Computed values

| crystal | symmetry | system | theory | result | lab value |
|---|---|---|---|---|---|
| Ag$_{3}$Ba$_{2}$LaO$_{7}$ | Pmmm | nitrogen replacing oxygen (site 1 of 4), 7.14% N doping | DFT-PBE | lattice constant a 4.057 Å; lattice constant b 4.231 Å; lattice constant c 12.46 Å; mean distance from the doped site to its nearest neighbour 2.004 Å; change in volume per atom 0.141 % | - |
| BaO$_{3}$Ti | Pmm2 | at a (100) biaxial strain of +1.5% | DFT-PBEsol | lattice constant a 3.927 Å; lattice constant b 4.017 Å; lattice constant c 4.113 Å | - |
| AlF$_{5}$Ni | C2/m | germanium replacing aluminum, 1/4 substitution | DFT-PBEsol | lattice constant a 7.095 Å; lattice constant b 7.424 Å; lattice constant c 3.587 Å; mean distance from the doped site to its 6 nearest neighbours 1.800 Å; change in volume per atom 3.509 % | - |
| Fe$_{2}$O$_{3}$ | R$\bar{3}$c | zinc replacing iron, 1/16 substitution | DFT-PBEsol | lattice constant a 4.728 Å; lattice constant c 13.18 Å; mean distance from the doped site to its 6 nearest neighbours 2.039 Å; change in volume per atom 1.216 % | - |
| Pb$_{7}$Pt$_{2}$Sn | Cm | - | DFT-PBEsol | lattice constant a 9.408 Å; lattice constant b 9.391 Å; lattice constant c 5.977 Å; β of the conventional cell 90.95 ° | - |
| CsCl-type CoSi | Pm-3m | Fe substituting for Co, 1 in 16 | DFT-PBE | lattice constant a 2.785 Å; mean distance from the doped site to its 8 nearest neighbours 2.403 Å; change in volume per atom 0.055 % | - |
| Ti2C | I41/amd | P substituting for C, 1 in 8 | DFT-PBEsol | lattice constant a 6.105 Å; lattice constant c 8.703 Å; mean distance from the doped site to its 6 nearest neighbours 2.306 Å; change in volume per atom 3.858 % | - |
| ordered In$_{0.5}$Al$_{0.5}$N | P3m1 | - | DFT-PBEsol | lattice constant a 3.311 Å; lattice constant c 21.75 Å; density 5.462 g/cm³; mean distance to the nearest neighbour 1.963 Å; mean distance from N to its 4 nearest neighbours 2.036 Å | - |
| Al$_{6}$CuNi$_{2}$Pt | P3m1 | cadmium replacing aluminum (next to 6 Ni), 1/18 substitution | DFT (r2SCAN) | lattice constant a 4.130 Å; lattice constant c 9.952 Å; mean distance from the doped site to its 6 nearest neighbours 2.580 Å; change in volume per atom 1.644 % | - |
| As$_{2}$Ga$_{2}$InSb | P3m1 | - | DFT-PBE | lattice constant a 4.284 Å; lattice constant c 10.49 Å; density 5.234 g/cm³; mean distance to the nearest neighbour 2.575 Å; shortest distance between two atoms 2.491 Å | - |
| ordered MoS$_{0.5}$Se$_{1.5}$ | P$\bar{6}$m2 | - | r2SCAN+D3(BJ) | lattice constant a 3.267 Å; lattice constant c 25.68 Å | - |
| Ge$_{6}$NbTa$_{2}$ | C222 | tungsten replacing tantalum, 1/8 substitution | DFT-PBE | lattice constant a 5.000 Å; lattice constant b 8.654 Å; lattice constant c 6.798 Å; mean distance from the doped site to its 10 nearest neighbours 2.793 Å; change in volume per atom -0.485 % | - |
| SnSiGe2 | P-4m2 | - | DFT (r2SCAN) | lattice constant a 4.111 Å; lattice constant c 5.856 Å | - |
| 6H-CdI$_{2}$ | P3m1 | - | PBE+D3(BJ) | lattice constant a 4.241 Å; lattice constant c 20.45 Å; density 5.728 g/cm³; mean distance to the nearest neighbour 2.997 Å; mean spacing of the layers 6.816 Å | CdI2 (α, hexagonal): density 5.67 g/cm³ (303 K) |
| HInO$_{2}$ | Pmn2$_{1}$ | - | DFT (LDA) | lattice constant a 3.250 Å; lattice constant b 4.484 Å; lattice constant c 5.223 Å; density 6.451 g/cm³; mean distance to the nearest neighbour 1.432 Å | a = 3.27, b = 4.56, c = 5.26 Å (diffraction, on the paper's own axes), density 6.25 g/cm³ (X-ray density) |
| Pt2Mo-type MoNi$_{2}$ | - | - | DFT-PBEsol | lattice constant a 2.591 Å; lattice constant b 3.614 Å; lattice constant c 7.620 Å; density 9.929 g/cm³; mean distance to the nearest neighbour 2.521 Å; shortest distance between two atoms 2.521 Å | - |